Calculated properties

| Formula | Space group | System | Method | Remark | Electron affinity (EA) [eV] | expt. |
|---|---|---|---|---|---|---|
| PdP2 | C2/c | (100) surface, 5.9 Å film | HSE06@PBE | doubtful: the step to a band edge, which was taken from another method's bands, may not hold here | 4.86 | - |
| Cd<sub>2</sub>PbBr<sub>6</sub> | - | two-dimensional crystal | WC | - | 3.70 | - |
| zinc-blende InBi(110) surface | - | 9.7 Å thin film | DFT (PBE) | - | 3.98 | - |
| wurtzite AlAs(11-20) surface | P6<sub>3</sub>mc | 8.0 Å thin film | PBE0@PBE | - | 3.28 | AlAs (zincblende, F-43m): electron affinity 3.5 eV (298 K) |
| alpha-WO<sub>3</sub>(100) surface | P4/ncc | 5.3 Å thin film | DFT-LDA | - | 5.86 | WO3 (P21/c): electron affinity 6.4 eV |
| orthorhombic InGaPAs(100) surface | Pmn2<sub>1</sub> | 6.2 Å thin film | DFT-LDA | - | 4.76 | - |
| monoclinic LiSbSe<sub>2</sub>(010) surface | Cm | 11.4 Å thin film | HSE06@PBE | - | 4.14 | - |
| monoclinic Sn<sub>2</sub>PtS<sub>2</sub>Se<sub>4</sub> | Cm | two-dimensional crystal, N = 2 layers | HSE06@PBE | doubtful | 4.81 | - |
| GaAs(110) surface | - | 4.1 Å thin film | WC | - | 3.62 | electron affinity 4.07 eV (single crystal, (110) face, photoelectric threshold minus gap) |
| SrPbCl4 | - | (11-20) film, about 8 Å thick ({110} on the underlying cubic axes), with Ca for the outermost Pb | PBE0@PBE | - | 1.45 | - |
| In6P5As | Cm | (010) surface, 6.3 Å film | DFT (PBEsol) | - | 4.69 | - |
| tetragonal Zn<sub>5</sub>S<sub>2</sub>Se<sub>2</sub>Te(100) surface | I-4m2 | 6.1 Å thin film | PBE+D3(BJ) | - | 3.75 | - |
| tetragonal ZnSe | P4/nmm | two-dimensional crystal, N = 2 layers | DFT-LDA | - | 4.15 | ZnSe (F-43m): electron affinity 4.09 eV (300 K) |
| wurtzite BeO(11-20) surface | - | 5.4 Å thin film | DFT (PBE) | - | 0.57 | BeO (P63mc): electron affinity 1.5 eV |
| InGaPSb | R3m | (11-20) surface, 8.6 Å film | DFT (PBEsol) | - | 3.83 | - |
| Al<sub>2</sub>In<sub>4</sub>Te<sub>3</sub>Se<sub>3</sub> | - | two-dimensional crystal | HSE06@PBE | doubtful | 3.68 | - |
| GaP(110) surface | - | 11.7 Å thin film | PBE+D3(BJ) | - | 4.18 | electron affinity 3.74 eV ((110) face, photoemission ionisation energy less the band gap) |
| In2GaAl2P5 | Cm | (010) surface, 7.9 Å film | DFT (r2SCAN) | - | 4.08 | - |
| SnSeS | - | slab cut parallel to the (110) plane, film thickness ~8 Å, {100}-oriented with respect to the parent cubic axes, Te in place of the outermost S | PBEsol+D3(BJ) | - | 5.00 | - |
| Al2NP | R3m | (11-20) surface, 3.4 Å film | DFT (PBEsol) | - | 3.26 | - |
| hexagonal diamond Si | P63/mmc | (0001) surface, 6.3 Å film, hydrogen-capped | HSE06@PBE | - | 3.25 | - |
| orthorhombic GeS | - | two-dimensional crystal, N = 2 layers | DFT (r2SCAN) | - | 3.44 | GeS (Pnma): electron affinity 4.11 eV (photoemission ionisation energy minus band gap) |
| MnSb2F12 | - | Sn substituting for Sb in a sheet, 25% Sn | DFT (PBEsol) | doubtful | 8.58 | - |
| YAlO<sub>3</sub> | - | slab cut parallel to the (11-20) plane, roughly 8 angstroms thick, using the ordered phase's crystallographic axes | HSE06@PBE | - | 2.08 | - |